Calculated properties

According to HSE06@PBE, Ba2CaWS6 (I4/m, tetragonal) (+1% (100) biaxial strain) has a theoretical energy band gap of 1.2 eV.

According to PBEsol, Zr6GaSn (P-6m2, hexagonal) has a theoretical energy band gap of 0.0 eV.

According to PBE+D3(BJ), Si8C7Ge (Pm) has a theoretical energy band gap of 0.0 eV.

According to PBE+D3(BJ), NiBrI (R3m, rhombohedral) (-1.5% (0001) biaxial strain) has a theoretical energy band gap of 0.2 eV.

According to HSE06@PBE, ordered Sn0.5Ge0.5O2 (Cmmm, orthorhombic) (2.5 GPa) has a theoretical energy band gap of 2.9 eV.

According to WC, GaB3SbN3 (R3m, rhombohedral) has a theoretical energy band gap of 2.9 eV.

According to WC, V3S4 (P63/m) (+1.6% uniaxial strain along [11-20], other dimensions held) has a theoretical energy band gap of 0.0 eV.

At the PBEsol level, MnFeNi (Imm2, orthorhombic) ((001) biaxial strain, ε_∥ = +2.4%, ε_⊥ = 0) (remark: doubtful) shows a theoretical energy band gap of 0.0 eV.

According to HSE06, Cu2InGaO4 (P-3m1) has a theoretical energy band gap of 1.8 eV.

At the HSEsol level, a 2D form of Ga2Te2S shows a theoretical energy band gap of 0.0 eV.

According to r²SCAN, Sn3Ge4Se4Te3 (R3m) (+2.4% biaxial strain in the (0001) plane, other dimensions held) has a theoretical energy band gap of 0.4 eV.

At the HSE06@PBE level, InAlPSb (Pmm2, orthorhombic) (-2% strain applied along the [001] axis) shows a theoretical energy band gap of 0.9 eV.

In the lab, ZrS2 (P-3m1) shows a band gap of 1.68 eV (n-type). According to PBEsol, ZrS2 (P21/c) has a theoretical energy band gap of 0.5 eV.

Experimentally, unstrained SiO2 (quartz, P3121) has a band gap of 9.0 eV (approximate). At the PBE+D3(BJ) level, α-quartz SiO2 ((0001) biaxial strain, ε_∥ = +2%, ε_⊥ = 0) shows a theoretical energy band gap of 5.8 eV.

According to PBE, GeSiN2O (Cm, monoclinic) (+3% strain applied along the [010] axis) has a theoretical energy band gap of 3.1 eV.

At the PBEsol level, PdNi3Sn2Si2 (Pm, monoclinic) (-1% (001) biaxial strain) shows a theoretical energy band gap of 0.0 eV.

At the HSE06@PBE level, KY2AgO4 (C2/m) (-1.6% biaxial strain in the (010) plane) shows a theoretical energy band gap of 3.7 eV.

Experiment gives Zr2N2S (P63/mmc) an optical gap of 2.9 eV (film, nanostructure, 99 nm, ellipsometry). According to PBE, β-Zr2N2S has a theoretical energy band gap of 0.6 eV.

Measurements on MoO3 (orthorhombic alpha-MoO3, Pnma) find a band gap of 3.2 eV. According to r²SCAN, MoO3-II (P21/m) has a theoretical energy band gap of 2.1 eV.

At the WC level, SnSiGe2 (Cm) (+1% biaxial strain in the (001) plane) shows a theoretical energy band gap of 0.0 eV.

In experiments on unstrained As2Se3 (amorphous), the optical gap is 1.8 eV (approximate). At the HSE06@PBE level, As2Se3 (C2/m, monoclinic) (-1% (100) biaxial strain) shows a theoretical energy band gap of 0.8 eV.

Experimentally, MgTiO3 (geikielite, R-3) has a band gap of 3.7 eV. At the r2SCAN+D3(BJ) level, MgTiO3 (P4mm, tetragonal) shows a theoretical energy band gap of 3.4 eV.

According to PBE0+D3(BJ), Mg3Cd2O5 (Immm) (+1% biaxial strain in the (001) plane) (remark: doubtful: the step to a band edge, which was taken from another method's bands, may not hold here) has a theoretical energy band gap of 3.6 eV.

According to MS2, a 2D form of WMoReS6 (+2.4% in-plane uniaxial strain perpendicular to the shortest lattice vector) has a theoretical energy band gap of 0.0 eV.

Measurements on MoS1.5Se0.5 (alloy, P63/mmc) find an optical gap of 1.79 eV (1 layer, photoluminescence). At the GFN1-xTB (tight binding) level, ordered MoS1.5Se0.5 (P3m1, trigonal) (remark: doubtful: it relaxed to a cell whose proportions differ from the given one's by over 8%) shows a theoretical energy band gap of 0.8 eV.

At the HSE06@PBE level, WMoO6 (P4cc) (at 2.5 GPa) shows a theoretical energy band gap of 2.5 eV.

According to HSE06@PBE, ordered AlP0.5As0.5 (R3m, rhombohedral) (+1.5% strain applied along the [11-20] axis) has a theoretical energy band gap of 2.0 eV.

According to HSEsol, BaAl2HfO6 (P4/mmm, tetragonal) has a theoretical energy band gap of 3.4 eV.

At the PBE level, CaSeO4 (I41/a, tetragonal) (lattice fixed to that of CaMoO4) shows a theoretical energy band gap of 3.1 eV.

At the r²SCAN level, Sc2GaN3 (P-3m1, trigonal) (+2.4% (0001) biaxial strain) shows a theoretical energy band gap of 1.1 eV.

At the LDA (VWN) level, Co3Pt2Ni3 (P-4m2) (+1.6% biaxial strain in the (001) plane) shows a theoretical energy band gap of 0.0 eV.

According to HSE06@PBE, ordered Ga0.5Al0.5N (P3m1, trigonal) has a theoretical energy band gap of 3.9 eV.